HSE06@PBE gives Rb₂PbSnBr₆ (P4/mmm) a calculated energy band gap of 1.64 eV.
GFN1-xTB (tight binding) predicts that SnSi3 (P3m1) (+2.4% uniaxial strain along [1-100]) (remark: without LO-TO splitting) has a highest optical phonon frequency at Γ of 445 cm-1.
DFT-PBE gives rutile magnesium difluoride an atomic volume of 11.3 Å3/atom. In experiments on MgF2 (P42/mnm), the volume is 10.73 Å³/atom (diffraction).
DFT-PBEsol predicts that HfZrVRe3 (P63mc) (-1.5% biaxial strain in the (0001) plane) has a density of states within about 0.4 eV of the Fermi energy of 0.800 states/eV per atom, an E_strained − E_unstrained of 10.74 meV atom⁻¹ and a mean in-plane normal stress in the tension-positive convention of -7.034 GPa.
GW (G0W0@PBE) predicts that ordered AlSe₀.₅S₀.₅ (P6̄m2) (+2.25% biaxial strain in the (0001) plane, other dimensions held) has a calculated direct band gap of 3.100 eV.
DFT-PBEsol predicts that ordered In₀.₇₅Ga₀.₂₅Sb (R3m) has a density of states within about 0.2 eV of the Fermi energy of 0.045 states/eV per atom.
DFT-PBE gives zinc-blende aluminium arsenide (F4̄3m) (remark: without LO-TO splitting) a highest optical phonon frequency at Γ of 346 cm-1. Measurements on it find a highest zone-centre phonon of 363 cm⁻¹ (zinc blende, Raman).
DFT-PBEsol predicts that TiVMo₂N₄ (P6̄m2) (+2.25% shear strain between [11-20] and [0001]) has a density of states within about 0.4 eV of the Fermi energy of 0.377 states/eV per atom, an E_strained − E_unstrained of 3.089 meV atom⁻¹ and a tangential stress of 4.725 GPa.
MACE-MPA-0 (machine-learned potential) predicts that Ti₂TaNbCo₈ (R3m) has an atomic volume of 12.6 Å3/atom.
PET-MAD-S 1.6 (machine-learned potential) predicts that ordered In₀.₅Ga₀.₅Sb (Ima2) has a G_VRH of 23.81 GPa, a Hill-averaged Young's modulus of 60.53 GPa, a Γ-point frequency of the computational cell's topmost phonon branch of 203.2 cm-1, an energy relative to the P4̄m2 ordering of 2.295 meV atom⁻¹, a Poisson's ratio (Voigt–Reuss–Hill average) of 0.271 and an empirical Vickers hardness estimate of 3.596 GPa.
DFT-PBEsol predicts that MgZnO2 (P3m1) (-3% biaxial strain in the (10-10) plane, other dimensions held) (remark: without LO-TO splitting) has a highest optical phonon frequency at Γ of 687 cm-1.
DFT-PBE predicts that Ta₂NbCo₉ (P4/mmm) (-1.5% uniaxial strain along [110]) has a density of states within about 0.4 eV of the Fermi energy of 1.066 states/eV per atom, an E_strained − E_unstrained of 3.394 meV atom⁻¹ and a stress along the uniaxial loading direction (positive for tension) of -5.921 GPa.
DFT-PBE gives cesium hexaiodozirconate (Fm3̄m) a G_VRH of 4.05 GPa, a Hill-averaged Young's modulus of 10.34 GPa, a c11 of 11.44 GPa, a c12 of 5.79 GPa and a c44 of 5.16 GPa.
MS2 gives Cu₅NiSn₂ (Amm2) (-2% biaxial strain in the (010) plane) a density of states within about 0.2 eV of the Fermi energy of 0.390 states/eV per atom.
PBEsol+U predicts that Na2Cu2TeO6 (C2/m) has a largest on-site spin moment of 0.706 Bohr magnetons.
DFT-PBEsol gives ordered InP₀.₂₅Sb₀.₇₅ (P3m1) (+1.6% biaxial strain in the (0001) plane, other dimensions held) a mean NN distance of 2.743 Å, a shortest P–neighbor distance in the first coordination shell of 2.576 Å and a maximum first-shell bond length around phosphorus of 2.718 Å.
DFT-PBEsol gives tungsten digermanide (I4/mmm) (+1% biaxial strain in the (100) plane, other dimensions held) a density of states within about 0.2 eV of the Fermi energy of 0.300 states/eV per atom, an average electron speed at the Fermi level of 4.685 10⁵ m/s, an E_strained − E_unstrained of 3.930 meV atom⁻¹ and a mean in-plane normal stress in the tension-positive convention of 4.345 GPa.
DFT-HSE06 gives Ti2N2ClBr (Pmm2) a calculated direct band gap of 1.538 eV.
PBE+D3(BJ) predicts that ZrMoSe2Te2 (Cm) has a formation energy from the elements of -0.65 eV per atom.
GFN1-xTB (tight binding) gives Ga₃P₂As (P4̄m2) an atomic volume of 23.0 Å3/atom.
vdW-DF-cx predicts that boron nitride (P6̄m2) has a calculated direct band gap of 4.200 eV. In the lab, BN (hexagonal (h-BN), P63/mmc) shows a smallest direct gap of 6.4 eV (film, 300 K, photocurrent spectroscopy).
DFT-PBE gives ZrTaSi₂ (P2₁/m) a density of states within about 0.2 eV of the Fermi energy of 0.435 states/eV per atom.
DFT-PBEsol gives ordered MgSe₀.₂₅Te₀.₇₅ (P4̄m2) a m_h* (harmonic average over directions) of 0.446 mₑ.
DFT-r2SCAN gives GeSiCSn (P3m1) (remark: doubtful: it includes the strain energy of another functional's geometry) a formation energy from the elements of 0.44 eV per atom.
PET-MAD-S 1.6 (machine-learned potential) gives IrO2 (P42/mnm) an atomic volume of 10.6 Å3/atom. Experimentally, it has a volume of 10.68 Å³/atom (diffraction).
PBEsol+SOC predicts that YCoGa₅ (P4/mmm) has a density of states within about 0.2 eV of the Fermi energy of 0.292 states/eV per atom.
DFT-r2SCAN gives GeSi₃C₃Sn (Pm) a formation energy from the elements of 0.27 eV per atom.
rVV10 gives GaGe (P6₃mc) a calculated energy band gap of 0.00 eV.
rev-vdW-DF2 gives GeBiSbTe4 (R3m) (-1% biaxial strain in the (0001) plane) an E_strained − E_unstrained of 1.407 meV atom⁻¹ and a mean in-plane normal stress in the tension-positive convention of -0.698 GPa.
DFT-PBE predicts that CrTiZrN₃ (Imm2) (-1% biaxial strain in the (001) plane) has a calculated energy band gap of 0.00 eV.
HSEsol gives ordered Si₀.₅Ge₂.₅N₄ (Pm) a calculated energy band gap of 3.68 eV.
DFT-PBEsol predicts that lithium nickel orthosilicate (Fmm2) has a density ρ of 3.433 g/cm3, a mean NN distance of 1.757 Å, a cell parameter a of 5.958 Å, a cell parameter along the b axis of 6.213 Å, a cell length c of 8.606 Å and an avg. NN distance at the Ni site (4 neighbors) of 1.960 Å.